Computed values

formula & space group & system & method & remark & result & observed \\
\hline
trigonal bismuth triiodide & P-3 & ε_biax = +3.6% in the (0001) plane & PBE+D3(BJ) & - & volume 47.9 Å³/atom & unstrained BiI3 (P-3): volume = 41.94 Å³/atom (diffraction) \\
orthorhombic In2Ga3P2As3 & Imm2 & -4.5% strain applied along the [001] axis & PBEsol & - & hole mass (harmonic mean over directions) 0.092 m_e; energy relative to the unstrained cell 10.10 meV/atom; uniaxial stress, positive in tension -2.826 GPa & - \\
orthorhombic BeSnCTe & I2_12_12_1 & - & MACE-MPA-0 (machine-learned potential) & - & volume 19.2 Å³/atom & - \\
rhombohedral MgHgZn3Se5 & R3m & - & PBE+D3 & doubtful: the cell isn't fully relaxed & hole mass (harmonic mean over directions) 0.214 m_e & - \\
triclinic sodium manganese dioxide & P-1 & -3.6% (001) biaxial strain, out-of-plane dimension fixed & LDA & - & largest spin moment on one atom 3.660 μB & unstrained NaMnO2 (P-1): ordered moment = 2.92 μB (for Mn, neutron powder diffraction) \\
CaB6 & Pm-3m & - & PBE & - & volume 10.2 Å³/atom & volume = 10.21 Å³/atom (diffraction) \\
BiSbAs2O10 & P-1 & +2% biaxial strain in the (100) plane & HSE06@PBE & - & computed band gap 2.16 eV & - \\
cubic ScAl3N4 & Pm-3m & - & PBE & - & Poisson's ratio (Hill average) 0.184; longitudinal speed of sound in a polycrystal 10.84 km/s; transverse speed of sound in a polycrystal 6.747 km/s; elastic Debye temperature 1050 K & - \\
PtNiGe2 & Pmn21 & -0.5% biaxial strain in the (001) plane & r2SCAN & - & density of states within about 0.2 eV of the Fermi level 0.330 states/eV per atom; energy relative to the unstrained cell 0.566 meV/atom; mean in-plane stress, positive in tension -1.110 GPa & - \\
trigonal Mo2Ru2CP3 & P3m1 & - & LAK & - & density of states within about 0.2 eV of the Fermi level 0.584 states/eV per atom & - \\
pyrite-type magnesium ditelluride & Pa-3 & +3% (111) biaxial strain, out-of-plane dimension fixed & PBEsol & doubtful & electron effective mass 0.51 m_e & - \\
hexagonal WMoS2Se2 & P-6m2 & +1.5% strain applied along the [1-100] axis & LDA (VWN) & doubtful & electron effective mass 0.52 m_e & - \\
Mo4SeTe7 & P3m1 & +0.5% uniaxial strain along [1-100] & rev-vdW-DF2 & - & lattice constant a 3.530 Å; lattice constant c 27.93 Å; density 7.495 g/cm³; mean distance to the nearest neighbour 2.708 Å; shortest distance from Mo to its first shell of neighbours 2.578 Å; longest distance from Mo to its first shell of neighbours 2.746 Å & - \\
monoclinic CoMoGe2 & P2_1 & -1% strain applied along the [010] axis & PBEsol & - & density of states within about 0.2 eV of the Fermi level 0.836 states/eV per atom; energy relative to the unstrained cell 1.044 meV/atom; uniaxial stress, positive in tension -2.414 GPa & - \\
InAl2GaAs3Sb & P1 & P1 order with 58% unlike pairs & PET-MAD-S 1.6 (machine-learned potential) & - & shear modulus (Hill average) 32.48 GPa; Young's modulus (Hill average) 82.40 GPa; highest zone-centre vibration of the computed cell 351.8 cm⁻¹; energy relative to the Cm order with 54% unlike pairs 0.583 meV/atom; Poisson's ratio (Hill average) 0.269; Vickers hardness (empirical estimate) 4.904 GPa & - \\
cubic Si7Ge & P-43m & ε_biax = +2.4% in the (001) plane & GW (G0W0 from PBE) & - & computed band gap 0.62 eV & - \\
Rb2PbSnF6 & P4/mmm & - & SevenNet-0 (machine-learned potential) & - & formation energy -2.45 eV/atom & - \\
ilmenite potassium metaantimonate & - & - & LDA & - & shear modulus (Hill average) 36.75 GPa; Young's modulus (Hill average) 95.57 GPa; elastic constant C11 177.3 GPa; elastic constant C12 85.90 GPa; elastic constant C13 34.89 GPa & - \\
cubic VCoSi & F-43m & - & PBE & - & volume 13.2 Å³/atom & VCoSi (Pnma): volume = 12.23 Å³/atom (293 K, diffraction) \\
orthorhombic W2Si3Ge & Amm2 & +2.4% (001) biaxial strain, out-of-plane dimension fixed & LDA & - & density of states within about 0.2 eV of the Fermi level 0.127 states/eV per atom & - \\
monoclinic Ni4GeSi3 & Pm & under 4 GPa pressure & PBE & doubtful & density of states at the Fermi level 0.246 states/eV per atom & - \\
trigonal InAlPSb & P3m1 & ε_biax = -2.4% in the (10-10) plane & r2SCAN & - & volume 26.4 Å³/atom & - \\
rock-salt vanadium nitride & - & - & LDA & - & volume 8.3 Å³/atom & volume = 8.79 Å³/atom (diffraction) \\
hexagonal zinc silicon nitride & P-6m2 & - & PBE+D3(BJ) & - & volume 11.5 Å³/atom & - \\
δ′-dititanium nitride & I4_1/amd & - & LDA & - & density of states within about 0.2 eV of the Fermi level 0.421 states/eV per atom & - \\
tetragonal Zr4CAs4 & I4/mmm & ε_biax = +1.5% in the (001) plane & PET-MAD-S 1.6 (machine-learned potential) & - & energy relative to the unstrained cell 5.337 meV/atom; mean in-plane stress, positive in tension 2.197 GPa & - \\
tetragonal Sr2TiBiO6 & P4/mmm & - & SevenNet-0 (machine-learned potential) & - & volume 14.5 Å³/atom & - \\
tetragonal EuPdPtAs2 & P4/nmm & - & PBE & doubtful & density of states within about 0.2 eV of the Fermi level 0.969 states/eV per atom; spin polarisation near the Fermi level 53.61 % & - \\
tetragonal Sc2InN3 & P4/mmm & +4.5% uniaxial deformation along [001], cell otherwise fixed & HSEsol & doubtful: the step to a band edge, which was taken from another method's bands, may not hold here & computed smallest direct gap 1.339 eV & - \\
pyrite-type tin dioxide & Pa-3 & under 4 GPa pressure & PBE & doubtful & hole mass (harmonic mean over directions) 2.219 m_e & - \\
HfZrTi2Ge4Si4 & C222 & -0.75% uniaxial strain along [010] & LDA & - & density of states within about 0.4 eV of the Fermi level 0.362 states/eV per atom & - \\
trigonal titanium disulfide & P-3m1 & - & GFN1-xTB (tight binding) & doubtful: it relaxed to a cell whose proportions differ from the given one's by over 8% & density of states within about 0.2 eV of the Fermi level 0.355 states/eV per atom; mean Fermi velocity 0.995 10⁵ m/s & - \\